Computed values

Calculations on gray antimony (Sb) with DFT-PBE yield a volume per atom of 32 A^3/atom. Measurements on it find a volume of 30.20 Å³/atom (diffraction).
With DFT-PBEsol, we obtain for γ-Zn3P2O8 [P21/c] a volume per atom of 12 A^3/atom. As measured, Zn3P2O8 (C2/c) has a volume of 12.80 Å³/atom (diffraction).
Calculations on Ge5Si7 [Cm] (+0.5% biaxial strain in the (001) plane) with DFT-PBEsol yield a volume per atom of 21 A^3/atom.
Calculations on 2H-silicon carbide [P63mc] with DFT-PBEsol yield a volume per atom of 10 A^3/atom. As measured, it has a volume of 10.34 Å³/atom (diffraction).
With DFT-PBE, we obtain for 2H-gallium arsenide (+3.6% uniaxial strain along [0001]) a volume per atom of 25 A^3/atom. Measurements on unstrained GaAs (F-43m) find a volume of 22.59 Å³/atom (diffraction).
With DFT-PBEsol, we obtain for Zr2Nb3C2N3 [Cm] a volume per atom of 11 A^3/atom.
Calculations on Sr2HfTiO6 [Pmm2] (-1.5% biaxial strain in the (010) plane) with PET-OMat-S (machine-learned potential) yield a volume per atom of 13 A^3/atom.
Calculations on WMoSTe3 [P3m1] (+2% uniaxial strain along [1-100]) with rVV10 yield a volume per atom of 25 A^3/atom.
Calculations on Mg3Al4 [C2/m] with DFT (LDA) yield a volume per atom of 18 A^3/atom.
Calculations on NbMo3S8 [P-6m2] with rev-vdW-DF2 yield a volume per atom of 18 A^3/atom.
With DFT-PBEsol, we obtain for alpha-cristobalite silica (remark: doubtful) a volume per atom of 15 A^3/atom. In the lab, SiO2 (P43212) shows a volume of 14.11 Å³/atom (10 K, diffraction).
With SevenNet-l3i5 (machine-learned potential), we obtain for Sc2Fe2N3Cl3 [P-6m2] (remark: not the ground state) a volume per atom of 15 A^3/atom.
With DFT-PBEsol, we obtain for ZnCdTe2 [P-4m2] a volume per atom of 31 A^3/atom.
With DFT-PBE, we obtain for HfZr3O8 [C222] (+1.5% biaxial strain in the (100) plane) a volume per atom of 15 A^3/atom.
Calculations on GeSi3 [Pm] (-3% biaxial strain in the (001) plane) with GFN1-xTB (tight binding) yield a volume per atom of 22 A^3/atom.
Calculations on Hg2SSe [R3m] with SCAN yield a volume per atom of 27 A^3/atom.